{"formula": "defect chalcopyrite ZnGa2S4", "sg": "I-4, tetragonal", "xc": "PBEsol", "lattice constant a [Å]": 5.258, "lattice constant c [Å]": 10.336, "experimental value": "a = 5.274, c = 10.44 Å (defect chalcopyrite, 298 K, structure uncertain)"}
{"formula": "X2-Y2SiO5", "xc": "PBE+D3", "lattice constant a [Å]": 14.437, "lattice constant b [Å]": 6.748, "lattice constant c [Å]": 10.417, "cell angle β [degrees]": 122.12, "experimental value": "a = 14.406, b = 6.728, c = 10.421 Å (diffraction, on the paper's own axes)"}
{"formula": "Tl2Hg3Te4", "sg": "C2/c", "xc": "LDA", "lattice constant a [Å]": 12.336, "lattice constant b [Å]": 7.393, "lattice constant c [Å]": 13.309, "cell angle β [degrees]": 118.23}
{"formula": "bcc V", "xc": "revPBE+D3", "lattice constant a [Å]": 2.926, "experimental value": "a = 3.03 Å (bcc)"}
{"formula": "L12 ScRh3", "xc": "BLYP", "lattice constant a [Å]": 3.989, "experimental value": "a = 3.898 Å (ordered Cu3Au type)"}
{"formula": "Na2Ga2GeS6", "sg": "Fdd2, orthorhombic", "xc": "vdW-DF2", "lattice constant a [Å]": 12.898, "lattice constant b [Å]": 23.520, "lattice constant c [Å]": 7.373, "experimental value": "a = 12.405, b = 22.73, c = 7.274 Å (single crystal, 293 K, single-crystal X-ray diffraction, on the paper's own axes)"}
{"formula": "CsCl-type YMg", "xc": "r2SCAN0", "lattice constant a [Å]": 3.823, "experimental value": "a = 3.8 Å (cubic, phase in as-cast multiphase Mg-Ca-Mn-Zr-Y alloy, XRD)"}
{"formula": "BeAl6O10", "sg": "P21/c, monoclinic", "xc": "HSE06+D3", "lattice constant a [Å]": 8.850, "lattice constant b [Å]": 13.706, "lattice constant c [Å]": 9.475, "cell angle β [degrees]": 90.03}
{"formula": "La3Se4", "sg": "I-43d", "xc": "optB86b-vdW", "lattice constant a [Å]": 9.030, "experimental value": "a = 9.06 Å (diffraction)"}
{"formula": "alpha-B6O", "xc": "LDA", "lattice constant a [Å]": 5.325, "lattice constant c [Å]": 12.147, "experimental value": "a = 5.374, c = 12.331 Å (diffraction)"}
{"formula": "SbAs", "sg": "R3m, rhombohedral", "xc": "MS2", "lattice constant a [Å]": 4.053, "lattice constant c [Å]": 10.566, "experimental value": "a = 4.066, c = 10.889 Å (single crystal, 295 K, single-crystal X-ray diffraction)"}
{"formula": "Bi2I4O13", "sg": "P212121", "xc": "BLYP", "lattice constant a [Å]": 6.151, "lattice constant b [Å]": 12.784, "lattice constant c [Å]": 17.485, "experimental value": "a = 5.683, b = 12.394, c = 16.849 Å (163 K, diffraction, on the paper's own axes)"}
{"formula": "BaMn2Sb2", "sg": "I4/mmm, tetragonal", "xc": "optB88-vdW", "lattice constant a [Å]": 4.355, "lattice constant c [Å]": 14.136, "experimental value": "a = 4.397, c = 14.33 Å (tetragonal ThCr2Si2-type, single crystal, 300 K, single-crystal XRD)"}
{"formula": "Ba6BiB3S12", "sg": "P21/c, monoclinic", "xc": "PBE0", "lattice constant a [Å]": 12.999, "lattice constant b [Å]": 21.177, "lattice constant c [Å]": 8.503, "cell angle β [degrees]": 102.04}
{"formula": "CdCl2", "sg": "R-3m, rhombohedral", "xc": "revTPSS", "remark": "it relaxed far from the starting structure", "lattice constant a [Å]": 3.866, "lattice constant c [Å]": 22.094, "experimental value": "a = 3.854, c = 17.46 Å (hexagonal)"}
{"formula": "CoP3", "sg": "Im-3, cubic", "xc": "rev-vdW-DF2", "lattice constant a [Å]": 7.709, "experimental value": "a = 7.707 Å"}